DFT results

[r2SCAN+rVV10] Zn(NO3)2·2H2O (space group P21/c, No. 14): bulk modulus = 32 GPa
[r2SCAN] Au5Rb (space group P6/mmm, No. 191): mean Bader charge (Rb) = 0.77 e, mean Bader charge (Au) = -0.15 e
[r2SCAN+rVV10] MgBi (space group C2/m): volume = 26.9 Å³ per atom
[r2SCAN] Sc3AlSi2 (space group Immm): volume = 18.8 Å³ per atom
[r2SCAN] CeLaGe4 (space group I-4m2, No. 119): electrons per atom (filled shells, La 5d) = 2.1, band centre from the Fermi level (filled shells, La 5d) = -2.56 eV, electrons per atom (filled shells, La 4f) = 0.2, band centre from the Fermi level (filled shells, La 4f) = -1.61 eV, electrons per atom (filled shells, Ce 5d) = 2.1, band centre from the Fermi level (filled shells, Ce 5d) = -2.52 eV
[r2SCAN+rVV10] C8H15N3S (space group P-1, No. 2): electrons per atom (filled shells, S 3p) = 4.5, band centre from the valence band top (filled shells, S 3p) = -1.35 eV
[HSE06] Sr2EuB2O6 (space group C2/m, No. 12): calculated band gap = 1.30 eV
[r2SCAN] Al2Sc2Y (space group Cmcm, No. 63): wavelength (dip in reflectance) = 450 nm, reflectance (dip in reflectance) = 52 %
[r2SCAN] CoNdSi (space group P4/nmm, No. 129): plasma frequency = 2.28 eV, rms Fermi velocity = 3.37 ×10⁵ m/s, resistivity times mean free path = 35.5 ×10⁻¹⁶ Ω m², lowest plasma frequency = 1.67 eV, highest plasma frequency = 2.53 eV, resistivity times mean free path along best axis = 29.6 ×10⁻¹⁶ Ω m²
[r2SCAN] NbRhSb (space group F-43m): magnetisation = 0.19 T, spin polarisation at Fermi level = 85 %
[r2SCAN] Sn2Ni2Sr (space group Fddd, No. 70): reflectance (450 nm) = 37 %, reflectance (550 nm) = 43 %, reflectance (633 nm) = 50 %, reflectance (650 nm) = 53 %
[r2SCAN] ZnCo5Ta2B2 (space group P4/mbm, No. 127): electrons per atom (filled shells, B 2p) = 2.8, band centre from the Fermi level (filled shells, B 2p) = -4.63 eV
[r2SCAN] Fe2TiGa (space group P4/mmm): largest spin moment within a sphere = 2.30 μB
[r2SCAN] In3IrBa (space group Pnma, No. 62): calculated band gap with spin-orbit coupling = 0.00 eV
[r2SCAN+rVV10] Mg3Cs2SiAs4 (space group C222, No. 21): bulk modulus = 28 GPa
[r2SCAN] RbPH2 (space group C2/c, No. 15): volume = 22.6 Å³ per atom
[r2SCAN+U] RaMnCO3F2 (space group P63/m, No. 176): distance to the next valence band of its spin = 0.00 eV
[r2SCAN] Heusler AlHfCu2: states at the Fermi level per eV per atom of its element (Cu 3d) = 0.076, states at the Fermi level per eV per atom of its element (Hf 5d) = 0.58, states at the Fermi level per eV per atom of its element (Al 3p) = 0.18
[r2SCAN] Cu5Si (space group Cm, No. 8): resistivity times mean free path along worst axis = 11.1 ×10⁻¹⁶ Ω m²
[r2SCAN] Pt2FeMo (space group I4/mmm, No. 139): net moment = 0.50 μB per atom
[r2SCAN shifted to the HSE06 gap] NaGeAsO5 (space group C2/c): onset of direct absorption at 1 per μm = 4.41 eV, calculated onset above band gap = 0.56 eV, onset of direct absorption at 10 per μm = 5.08 eV, direct absorption at 589 nm = 0.00 per μm, efficiency of an ideal solar cell 0.5 μm thick by direct absorption = 0.0 %
[r2SCAN+rVV10] KTlGeS3 (space group C2/m): electrons per atom (filled shells, K 3p) = 6.0, band centre from the valence band top (filled shells, K 3p) = -13.25 eV, electrons per atom (filled shells, Tl 6s) = 1.9, band centre from the valence band top (filled shells, Tl 6s) = -3.87 eV, electrons per atom (filled shells, Tl 6p) = 0.9, electrons per atom (filled shells, Ge 4s) = 1.2
[r2SCAN+rVV10] HgC2NH2I2 (space group P-1, No. 2): volume = 21.4 Å³ per atom [measured: volume = 22.31 Å³/atom (293 K, diffraction)]
[r2SCAN+U] Co3CrP4O16 (space group Pm, No. 6): volume = 11.0 Å³ per atom